First-principles data

- Ni$_{2}$SiO$_{4}$ (space group No. 62): r2SCAN+U modulus of elasticity in shear 81 GPa, Young's modulus E 208 GPa [lab value: shear modulus = 79.5 GPa (Brillouin spectroscopy)]
- CaZrO (space group No. 160): r²SCAN volume per atom 18 Å³ per atom